According to DFT-PBE, Ni4GeSi3 (Pm) (+2.25% shear strain between [100] and [001]) has a computed band gap of 0.00 eV. According to PBE+D3(BJ), NbMo$_2$WS$_8$ (Imm2, orthorhombic) has a density of 5.715 g/cm³, a mean distance to the nearest neighbour of 2.409 Å, a lattice constant a of 3.189 Å, a lattice constant b of 23.89 Å, a lattice constant c of 5.531 Å and a mean distance from the W site to its 6 nearest neighbours of 2.409 Å. According to PET-MAD-S 1.6 (machine-learned potential), Sc$_3$YGaN$_5$ (R3m, rhombohedral) (remark: without LO-TO splitting) has a highest zone-center phonon of 661 cm⁻¹. At the GW (G0W0@PBE) level, GaN shows a computed band gap of 3.27 eV. Experiment gives it a band gap of 3.39 eV (2H, 300 K). At the DFT-r2SCAN level, ThMoB$_4$ (Cmmm, orthorhombic) shows a density of 9.031 g/cm³, a mean distance to the nearest neighbour of 2.057 Å, a lattice constant a of 7.491 Å, a lattice constant b of 9.624 Å, a lattice constant c of 3.787 Å and a mean distance from the Mo site to its 11 nearest neighbours of 2.448 Å. In the lab, it shows a density of 9.05 g/cm³ (X-ray density, X-ray diffraction) and a = 7.481, b = 9.658, c = 3.771 Å (diffraction, on the paper's own axes). According to DFT-PBEsol, a 2D sheet of ordered Sb$_2$S$_{1.5}$Se$_{0.5}$Te (+1.2% uniaxial strain in its plane, at right angles to a shortest lattice vector) has a transverse strain in the plane of -0.265 %. At the MACE-MPA-0 (machine-learned potential) level, MnCoNi$_6$ (P4/mmm, tetragonal) (+1.5% shear strain between [100] and [001]) shows an energy relative to the unstrained cell of 1.007 meV/atom and a shear stress of 1.918 GPa. At the DFT-PBE level, AgGaTi$_2$O$_6$ (P4/mmm, tetragonal) (remark: doubtful: it includes the strain energy of another functional's geometry) shows a formation energy of -1.85 eV per atom. At the GW (G0W0@PBE) level, ordered Sn$_{0.25}$Ge$_{0.75}$Te (Cm, monoclinic) shows a computed smallest direct gap of 0.350 eV. At the DFT-r2SCAN level, HfMoCN (R3m, rhombohedral) (on the lattice of TiMoCN) shows a density of states within about 0.2 eV of the Fermi level of 0.313 states/eV per atom and a mean Fermi velocity of 6.285 10⁵ m/s. According to DFT-PBE, ordered SnS$_{0.2}$Se$_{0.2}$Te$_{0.6}$ (I4mm, tetragonal) (+3% biaxial strain in the (110) plane, other dimensions held) has a computed smallest direct gap of 0.223 eV. According to DFT-PBE, ordered Ba$_{0.5}$Sr$_{0.5}$FCl (Imma, orthorhombic) (-0.5% uniaxial strain along [010]) has a longest distance from Ba to its first shell of neighbours of 2.675 Å and a mean transverse strain of 0.161 %. At the revPBE level, SiGeS4 (P21) shows a hole mass (harmonic mean over directions) of 1.633 m_e. According to PET-OMAD-S (machine-learned potential), CuGaBTe$_4$ (I-4, tetragonal) has a formation energy of 0.02 eV per atom. At the DFT-PBE level, Ga2Al2N3As (P3m1) shows a lattice constant a of 3.321 Å, a lattice constant c of 11.38 Å, a density of 4.740 g/cm³, a mean distance to the nearest neighbour of 2.014 Å, a shortest distance from Ga to its first shell of neighbours of 1.989 Å and a longest distance from Ga to its first shell of neighbours of 2.015 Å. According to DFT-PBE, WMo (Cmmm) has a lowest optical phonon at the zone centre (negative if imaginary) of 139.4 cm⁻¹.